1. Ta8Al (I4/mmm), +0.5% biaxial strain in the (001) plane: DFT-r2SCAN calculated band gap 0.00 eV
2. La2PdCuGe2 (P-6m2): HISS calculated band gap 0.00 eV
3. InGa$_{5}$BAs$_{7}$ (R3m, rhombohedral), uniaxial [0001] strain of -3%: HISS calculated band gap 0.44 eV
4. wolframite indium orthotantalate (P2/c, monoclinic): DFT (LDA) calculated band gap 3.55 eV
5. calcium dioxide (C2/c, monoclinic), biaxially strained by -4.5% in the (001) plane: evGW@r²SCAN calculated band gap 7.35 eV
6. Y6MoO12 (R-3), +4.5% shear strain between [11-20] and [1-100]: DD-RSH-CAM+SOC calculated band gap 4.76 eV
7. TaTi$_{2}$Al$_{4}$ (I4/mmm, tetragonal): MS0 calculated band gap 0.00 eV
8. KIrS2 (R3m): HISS calculated band gap 2.92 eV
9. ordered Ge$_{0.8}$Sn$_{0.2}$ (R3m, rhombohedral): DFT-HSE06 calculated band gap 0.00 eV
10. 1:2 ordered perovskite barium calcium tantalate, sheared by +3% between the [1$\bar{1}$00] and [11$\bar{2}$0] axes: DFT-HSE06 calculated band gap 4.79 eV
11. MgLaZnIn2 (I4mm): AM05 calculated band gap 0.00 eV
12. MgYCuP$_{2}$ (Cm, monoclinic): DFT-HSE06 calculated band gap 0.88 eV
13. InTi4SiC2 (P-6m2): rSCAN calculated band gap 0.00 eV
14. Hg$_{3}$GeSe$_{4}$ (C2, monoclinic): HSE06+D3(BJ) calculated band gap 2.13 eV
15. NaBaTeF (P4/nmm, tetragonal): DFT-HSE06 calculated band gap 3.49 eV
16. Ca$_{2}$OsO$_{6}$ (P$\bar{3}$, trigonal): DFT-HSE06 calculated band gap 2.03 eV
17. BaGa6 (P4/mmm): DFT-PBEsol calculated band gap 0.00 eV
18. ScZrRuFe (F$\bar{4}$3m, cubic), biaxially strained by -0.75% in the (001) plane: DFT-HSE06 calculated band gap 0.00 eV
19. NaRhTe$_{2}$ (P$\bar{3}$m1, trigonal): DFT-HSE06 calculated band gap 0.73 eV
20. Sr$_{2}$ScPO$_{6}$ (I4/mmm, tetragonal), keeping the Sr$_{2}$ScSbO$_{6}$ lattice: HISS+SOC calculated band gap 5.70 eV
21. γ-CsPbI3 (Pnma), -0.8% uniaxial strain along [100]: r²SCAN0 calculated band gap 4.09 eV
22. RhAl$_{2}$ (Cmcm, orthorhombic): DFT-HSE06 calculated band gap 0.00 eV
23. FrYSe2 (R-3m), +1.6% uniaxial strain along [11-20], other dimensions held: DFT-HSE06 calculated band gap 2.68 eV
24. La$_{2}$PdCuZn$_{4}$ (Amm2, orthorhombic): DFT-HSE06 calculated band gap 0.00 eV
25. PbSnSSe (R3m, rhombohedral), uniaxial [1$\bar{1}$00] strain of +1.6%: B1WC calculated band gap 0.57 eV
26. corundum-type In2O3 (R-3c), +1.5% biaxial strain in the (11-20) plane: HLE16 calculated band gap 2.06 eV; vs experimental value: unstrained In2O3 (corundum type, R-3c): band gap 3.0 eV (approximate)
27. zinc-blende GaN (F-43m), -2.4% biaxial strain in the (001) plane, other dimensions held: WC calculated band gap 1.84 eV; vs experimental value: unstrained GaN (zincblende, F-43m): band gap 3.3 eV (direct)
28. MgTi2O5 (Cmcm): vdW-DF3-opt2 calculated band gap 2.77 eV; vs experimental value: band gap 3.4 eV (pseudobrookite)
29. Mg3Hf2ZrPd6 (Immm): DFT-PBEsol calculated band gap 0.00 eV
30. Rb$_{2}$NaKH$_{4}$ (Cmmm, orthorhombic): DFT-HSE06 calculated band gap 3.58 eV
31. SnMoS$_{4}$ (Cm, monoclinic): r²SCAN+rVV10 calculated band gap 0.00 eV
32. trimagnesium dinitride (P6$_{3}$/mmc, hexagonal), biaxially strained by -1.5% in the (0001) plane: HSE12 calculated band gap 3.02 eV; vs experimental value: unstrained Mg3N2 (Ia-3): band gap 2.8 eV